Simulation summary

Q: What does PBE give for a (001)-cut slab of lutetium bismuthide (≈12 Å thick, Bi → Sb substitution at the outermost Bi sites)?
A: The work function is 4.01 eV.

In experiments on Ag (fcc, Fm-3m), the work function is 4.26 eV.
Q: What does PBEsol give for the (0001) facet of silver (R-3m) (4.7 Å slab)?
A: The work function is 4.53 eV.

Task: estimate the r2SCAN result for the (11-20) facet of lithium osmate (R-3c) (5.1 Å slab).
Answer: work function 5.10 eV

Q: What does vdW-DF-cx give for a (001)-cut slab of FeCo3 (t_film ≈ 8 Å, surface ∥ parent {111}_cubic)?
A: The work function is 4.92 eV.

Measurements on C (graphene, P63/mmc) find a work function of 4.6 eV (monolayer).
Q: What does r2SCAN give for a two-dimensional crystal of carbon (R-3m) (3-layer slab)?
A: The work function is 4.34 eV.

Q: What does PBE give for the (10-11) facet of heazlewoodite (nickel subsulfide) (8.1 Å slab)?
A: The work function is 4.63 eV.

Task: estimate the r2SCAN result for the (110) facet of SnGeTe2 (P4/mmm) (15.3 Å slab).
Answer: work function 4.02 eV

Task: estimate the r²SCAN+SOC result for the (11-20) surface of Pb2CGe (R3m) (8.2 Å film).
Answer: work function 4.03 eV

Task: estimate the PBEsol result for the (100) facet of CoNiSi2 (P21) (8.8 Å slab).
Answer: work function 5.03 eV

Task: estimate the PBEsol result for the (100) surface of Ba4Sr (I4/m) (10.8 Å film).
Answer: work function 2.36 eV

Q: What does PBE give for the (101) facet of Sr-122 (I4/mmm) (11.3 Å slab) (remark: doubtful)?
A: The work function is 4.32 eV.

Q: What does PBEsol give for the (10-10) facet of copper(II) selenide (P63/mmc) (10.1 Å slab)?
A: The work function is 5.59 eV.